With LDA, we obtain for antiperovskite Mg₃NBi (at 15 gigapascals) a volume of 15 Å³ per atom. Calculations on InGaS2Se (Cm) (+1.5% biaxial strain in the (001) plane) with HSE06 yield a volume of 26 Å³ per atom. Calculations on HgSn2ZnTe4 (C2/m) with r2SCAN yield a volume of 29 Å³ per atom. Calculations on Mn2As (P4/nmm) (+3% uniaxial strain along [100]) with PBEsol yield a volume of 13 Å³ per atom. Measurements on unstrained Mn2As (P4/nmm) find a volume of 14.86 Å³/atom (diffraction). Calculations on Li₃InAl₂Te₆ (I4̄) with PBEsol yield a volume of 30 Å³ per atom. With PBEsol, we obtain for TiPt₂Ag (I4/mmm) a volume of 15 Å³ per atom. Calculations on Y2AsN (P4/mmm) (at 5 GPa) with LDA yield a volume of 18 Å³ per atom. Calculations on ZnCd₃Al₄As₄O₄ (P1) with PBEsol yield a volume of 18 Å³ per atom. With SCAN, we obtain for ScGaAl2N4 (P3m1) (-1% uniaxial strain along [0001]) a volume of 12 Å³ per atom. Calculations on Zr3NbC4 (Cmmm) with r2SCAN yield a volume of 13 Å³ per atom. With PET-OMat-S (machine-learned potential), we obtain for In₃AlSbAs₃ (Cm) a volume of 30 Å³ per atom. Calculations on Mg₂CdZnTeSe₃ (Pmm2) with HSE06 yield a volume of 28 Å³ per atom. With HSEsol, we obtain for Fe₂Pd₃Zn (P4/mmm) a volume of 14 Å³ per atom. Calculations on AuCoS₂ (R3̄m) with SevenNet-l3i5 (machine-learned potential) yield a volume of 17 Å³ per atom. Calculations on AgSCO₃F₃ (R3̄) with LDA yield a volume of 13 Å³ per atom. Measurements on it find a volume of 14.78 Å³/atom (100 K, diffraction). With PBEsol, we obtain for ScIn₆GaN₈ (P3m1) a volume of 15 Å³ per atom. With rMS-RPBEl, we obtain for BaCdOSe (P6₃mc) ((0001) plane strained biaxially by +1.5%) a volume of 27 Å³ per atom. Calculations on VWP₂ (P3̄m1) with HSE06 yield a volume of 13 Å³ per atom. With LDA, we obtain for HfNiCuIn (F-43m) a volume of 15 Å³ per atom. With SevenNet-0 (machine-learned potential), we obtain for La₃CuO₆ (P2/m) a volume of 15 Å³ per atom. Calculations on MgHg4STe4 (I-4m2) (-1.5% biaxial strain in the (001) plane) with N12 yield a volume of 33 Å³ per atom. With PET-OMAD-S (machine-learned potential), we obtain for InGa4As2N2Sb (Cm) a volume of 19 Å³ per atom. With MS0, we obtain for TaPt₄ (I4/m) a volume of 15 Å³ per atom. With MS2, we obtain for LaPt2Mg2 (P4/mmm) a volume of 21 Å³ per atom.